DFT results

At the r²SCAN+rVV10 level, monoclinic Ag3Co3SeS5 in Cm, monoclinic shows a mean atomic volume of 17.4 Å^3/atom. As measured, Cs2WBr6 (Fm-3m) has a volume of 34.34 Å³/atom (diffraction). At the DFT (r2SCAN) level, Cs2WBr6 in Fm-3m shows a mean atomic volume of 34.7 Å^3/atom. At the DSH level, rhombohedral Cd4MgS4Se in R3m, rhombohedral (+2.4% biaxial strain in the (11-20) plane, other dimensions held) shows a computed energy gap of 2.18 eV. According to HSE03, WMo4 in C2/m has a mean density of states in a window of roughly ±0.2 eV centred on E_F of 0.457 states/eV per atom. According to r²SCAN+rVV10, orthorhombic WRuCoNi in Pmmm, orthorhombic (+3% biaxial strain in the (001) plane, other dimensions held) has a mean density of states in a window of roughly ±0.2 eV centred on E_F of 0.680 states/eV per atom, an average v_F of 3.496 10⁵ m/s, a spin polarization near the Fermi level of 23.74 %, a maximum spin magnetic moment on a single atom of 1.451 μB, an E_strain of 41.27 meV atom⁻¹ and an average in-plane stress (tensile positive) of 16.22 GPa. Experiment gives unstrained InP (F-43m) a volume of 25.41 Å³/atom (diffraction). According to GFN1-xTB (tight binding), wurtzite InP (-4.5% biaxial strain in the (10-10) plane) has a mean atomic volume of 25.5 Å^3/atom. In experiments on AgAlO2 (P63/mmc), the volume is 11.09 Å³/atom (diffraction). According to OFR2, AgAlO2 in P63/mmc has a mean atomic volume of 11.0 Å^3/atom. When unstrained PbTiO3 (P4mm) is measured, the volume is 12.63 Å³/atom (diffraction). At the r²SCAN-L level, monoclinic PbTiO3 in P21/m, monoclinic (-1.5% biaxial strain in the (100) plane) shows a mean atomic volume of 15.1 Å^3/atom. At the DFT-PBEsol level, RbTlI2 in R3m shows a computed minimum direct energy gap of 2.721 eV. At the PET-OMAD-S (machine-learned potential) level, hexagonal Lu4C2SSe in P-6m2, hexagonal shows a minimum optical phonon frequency ω_min at the Γ point (imaginary modes negative) of 50.16 cm-1. At the DFT (r2SCAN) level, tetragonal Sc6HfZrCu4 in I4/mmm, tetragonal shows a mean atomic volume of 19.1 Å^3/atom. According to rSCAN, orthorhombic Al4AsP3 in Pmm2, orthorhombic (remark: doubtful: it includes the strain energy of another functional's geometry) has a formation enthalpy of -0.74 eV/atom.